DFT results

- Sr₂NI in No. 166, on the lattice of Ba2NI: DFT (LDA) calculated energy band gap 1.23 eV
- tetragonal Cu₂HgI₄, -1.2% biaxial strain in the (100) plane: DFT (r2SCAN) calculated energy band gap 0.89 eV [experiment: Cu2HgI4 (I-42m): band gap 1.96 eV (film, optical measurement)]
- Si₂CGe in No. 31, +3.6% shear strain between [001] and [010]: DFT (PBEsol) calculated energy band gap 0.00 eV
- WMo₃S₅Se₃ in No. 6, +6.75% shear strain between [010] and [001]: PBE0@PBE calculated energy band gap 1.85 eV
- orthorhombic BaTiO₃: DFT (PBEsol) calculated energy band gap 2.30 eV [experiment: BaTiO3 (P4mm): band gap 3.2 eV (undoped)]
- La2Ni2Ga3Al in Amm2, +3% biaxial strain in the (010) plane: r²SCAN+rVV10 calculated energy band gap 0.00 eV
- NbW₂MoS₈ in No. 25, +1% biaxial strain in the (010) plane: r²SCAN+D3(BJ) calculated energy band gap 0.00 eV
- zinc-blende AlN, -1% uniaxial strain along [001]: DFT (r2SCAN) calculated energy band gap 3.87 eV [experiment: unstrained AlN (zincblende, F-43m): band gap 5.4 eV (298 K)]
- LiMoPO₅ in No. 62, +1% biaxial strain in the (100) plane, other dimensions held: DFT (LDA) calculated energy band gap 0.00 eV
- GaAlN2 in P3m1: HSEsol calculated energy band gap 4.19 eV
- InGa₃Se₃S in No. 156, +1.5% shear strain between [11-20] and [0001]: PBE0@PBE calculated energy band gap 1.96 eV
- Pb₂HfTiO₆ in No. 123: DFT (PBE) calculated energy band gap 1.56 eV
- In₂Ga₄As₅Sb in No. 156, +1% uniaxial strain along [11-20]: DFT (r2SCAN) calculated energy band gap 0.00 eV
- BiVBr₆, nanosheet, +2% uniaxial strain along a shortest lattice vector: DFT (PBE) (remark: doubtful: the gap is so narrow that the bands may be crossed or inverted) calculated energy band gap 0.08 eV
- InGa₃Al₂N₆ in No. 115, -2.25% biaxial strain in the (110) plane: r²SCAN+D3(BJ)-ATM calculated energy band gap 1.99 eV
- SnPbSTe in R3m, at 4.5 GPa: HSE06@PBE (remark: doubtful: the gap is so narrow that the bands may be crossed or inverted) calculated energy band gap 0.02 eV